We ran HSE06 on tetragonal Sr2Zn3Al5 intermetallic [P-4m2] (-3% (110) biaxial strain) and found that its calculated band gap is 0.00 eV.
We ran PBEsol on rhombohedral aluminum oxide (Al6O) [R-3m] (keeping the Ga6O lattice) and found that its lowest optical phonon at the zone centre (negative if imaginary) is 51.94 cm⁻¹.
We ran PBEsol on cubic Y2Zr6SO [Fm-3m] and found that its formation energy is -0.91 eV per atom.
When alpha-PbO2-type GeO2 (-2% (010) biaxial strain) is calculated with HSE06, the volume is 8.9 Å³ per atom. As measured, unstrained GeO2 (P42/mnm) has a volume of 9.22 Å³/atom (diffraction).
We ran PET-MAD-S 1.6 (machine-learned potential) on rhombohedral cesium tantalum chloride (CsTaCl6) [R-3] and found that its formation energy is -1.84 eV per atom. In experiments on CsTaCl6 (phase not stated), the formation enthalpy is -1410 kJ/mol, or -1.8267 eV/atom (single crystal, 298 K).
We ran HSE12s on orthorhombic Ni5Ag3 intermetallic [Cmmm] (keeping the Ni5Cu3 lattice) and found that its calculated band gap is 0.00 eV.
When tetragonal NbFe6Ir intermetallic [P4/mmm] is calculated with OFR2, the density of states within about 0.2 eV of the Fermi level is 0.698 states/eV per atom, the spin polarisation near the Fermi level is 2.14 % and the largest spin moment on one atom is 2.671 μB.
We ran LDA on CoCuAl4 [C2/m] and found that its calculated band gap is 0.00 eV.
When C3H9IPb [P21/m] is calculated with PET-OMAD-S+D3(BJ) (machine-learned potential), the formation energy is -0.09 eV per atom.
When tetragonal KCu2PO4 [I-42m] is calculated with PBEsol, the formation energy is -1.50 eV per atom.
We ran rVV10 on orthorhombic TiIr intermetallic [Pmma] and found that its density of states within about 0.4 eV of the Fermi level is 0.888 states/eV per atom.
We ran optB88-vdW on monoclinic bismuth selenide (Bi2Se3) [P21/m] and found that its calculated band gap is 0.88 eV. Experiment gives Bi2Se3 (tetradymite, R-3m) a band gap of 0.27 eV (298 K).